First-principles data

amorphous In19Te81 by r2SCAN → DC dielectric constant 29.492
PuOs2Si2 in I4/mmm by r2SCAN → Vzz(Os) 14.6 ×10²¹ V/m², η of the EFG at Os 0.00, absolute value of the nuclear quadrupole coupling constant of osmium 303 MHz, highest zero-field quadrupole resonance frequency of the Os nuclei 152 MHz
Bi25GaO39 in P1, bismuth-on-gallium antisite defect, in the growth that favours it most by r²SCAN with HSE06 band edges (remark: further charges may be stable) → midgap formation energy 1.16 eV
Ag5AuSn in C2/c, 197Au Mössbauer spectroscopy by r2SCAN → Mössbauer quadrupole splitting of gold 1.51 mm/s, Vzz(Au) 13.1 ×10²¹ V/m², η of the EFG at Au 0.74
BaCa2LaNi in P4/mmm by r2SCAN → ρλ product along the least favorable axis 42.5 ×10⁻¹⁶ Ω m²
FePd6Ag in P4/mmm by r²SCAN with spin–orbit coupling → m_orb(Fe) for M ∥ c 0.069 Bohr magnetons, iron orbital moment m_orb for S ∥ a 0.061 Bohr magnetons
AuInSn in P-1 by r2SCAN → Vzz(Au) -6.18 ×10²¹ V/m², η of the EFG at Au 0.56, absolute value of the nuclear quadrupole coupling constant of gold 81.7 MHz, highest zero-field quadrupole resonance frequency of the Au nuclei 43.0 MHz
calcium zinc oxysulfide in P6_3mc, sulfur-on-oxygen antisite defect, in the growth that favours it most by r²SCAN with HSE06 band edges → formation energy at the VBM for charge state +1 0.72 eV, formation energy at the VBM for charge state 0 1.02 eV
Cs2Pd2NpTe4 in C2/m by r²SCAN+rVV10 → ΔE_hull 76 meV/atom
Co2Ni5Ir in Immm by r²SCAN with spin–orbit coupling → cobalt orbital moment m_orb for S ∥ a 0.067 Bohr magnetons, iridium orbital moment m_orb for S ∥ a 0.074 Bohr magnetons, m_orb(Ir) for M ∥ c 0.109 Bohr magnetons
TiRhPtSn in I-4m2 by r2SCAN → Vzz(Pt) 3.21 ×10²¹ V/m², η of the EFG at Pt 0.00
alpha-copper pyrophosphate in C2/c, at 300 K by r2SCAN → median MFP of heat-carrying phonons 9.9 nm, median lifetime of the phonons responsible for heat conduction 3.7 ps
RbPbIO6 in P6322 by r2SCAN → u_rms,∥c(O, 298 K) 0.131 angstrom, u_rms of O perpendicular to c at 298 K 0.111 angstrom
ScPtCu2 in I4/mmm by r2SCAN → Vzz(Pt) -32.9 ×10²¹ V/m², η of the EFG at Pt 0.00
BaSr2Mg2 in Cmcm by r2SCAN → plasma frequency 2.26 eV, root-mean-square Fermi velocity 3.79 ×10⁵ m/s, product of resistivity and mean free path 40.6 ×10⁻¹⁶ Ω m², ωp,min 1.01 eV, maximum plasma energy ħω_p 3.30 eV, ρλ product along the best axis 21.3 ×10⁻¹⁶ Ω m²
LiYbO2 in I41/amd by r²SCAN and PBEsol+U → phonon contribution to the static permittivity 18.8, wavenumber of the highest-lying longitudinal polar phonon 668 cm^-1
SrCaAuGa in Amm2 by r2SCAN → Vzz(Au) 33.2 ×10²¹ V/m², η of the EFG at Au 0.44, absolute value of the nuclear quadrupole coupling constant of gold 439 MHz, highest zero-field quadrupole resonance frequency of the Au nuclei 226 MHz
BaZn(BO3)F in P-6, barium-site lanthanum, in the growth that favours it most by r²SCAN with HSE06 band edges (remark: further charges may be stable) → midgap formation energy 0.19 eV
SrMg5Sb4 in P-3m1, holes by HSE06 with spin–orbit coupling → maximum power factor divided by relaxation time at room temperature with a Seebeck coefficient magnitude of at least 100 μV/K 2.7 ×10¹⁰ W/(m K² s)
Sr6PdN in C2/m by r²SCAN+rVV10 → 4d-projected local density of states at the Fermi level per eV per strontium atom 0.55, 4d-projected local density of states at the Fermi level per eV per palladium atom 0.035, 2p-projected local density of states at the Fermi level per eV per nitrogen atom 0.15
Rb4PuO5 in I4/m by HSE06 → calculated band-gap energy 2.85 eV
chromium diantimonide in P-1 by r2SCAN → net magnetization 0.00 μB per atom; vs experimental value: CrSb2 (I4/mcm): saturation moment per atom 0.4 μB (saturation moment)
BiAsTe3 in P2_1/m, p-type transport by HSE06 with spin–orbit coupling → absolute Seebeck coefficient S(T = 900 K) at doping level N = 1e+19 cm⁻³ -6 uV/K
InP (100)/CdSnP2 (100) interface, coincidence cell 2 by HSE06 (remark: not checked against measurements) → conduction-band offset (film minus the substrate) 0.15 eV
cesium antimony iodide in P-3m1 by revTPSS → calculated band-gap energy 1.60 eV; vs experimental value: band gap 2.05 eV (layered perovskite)
VWO4 in Cmcm by r²SCAN+U → V atomic magnetic moment μ(V) 1.55 Bohr magnetons, W atomic magnetic moment μ(W) 0.48 Bohr magnetons
YbAuGaAl2 in I4mm by r2SCAN → Vzz(Au) -11.8 ×10²¹ V/m², η of the EFG at Au 0.00, absolute value of the nuclear quadrupole coupling constant of gold 156 MHz, highest zero-field quadrupole resonance frequency of the Au nuclei 78.0 MHz
bismuth dioxide in C2/c, (20-1) face, top layer half a layer of Bi, then 2 O, from the bulk band edges by r2SCAN → surface electron affinity (EA) 3.83 eV
ordered Ga0.5Al1.5O3 in P-1, gallium-site magnesium by DD-RSH-CAM (remark: further charges may be stable) → (0/+) charge transition level above the VBM 1.85 eV, donor ionization energy (0/+) 5.96 eV
Ba2Bi2O5 in P2_1/c, barium-site lanthanum, in the growth that favours it most by r²SCAN with HSE06 band edges → midgap formation energy 0.25 eV
MgNb3Co8 in P3m1 by r²SCAN with spin–orbit coupling → MCA constant 0.095 MJ/m³, E_MAE 0.012 meV per magnetic atom
copper zinc silicon selenide in I-4 by r2SCAN → polaron-renormalized hole effective mass 0.89 m_e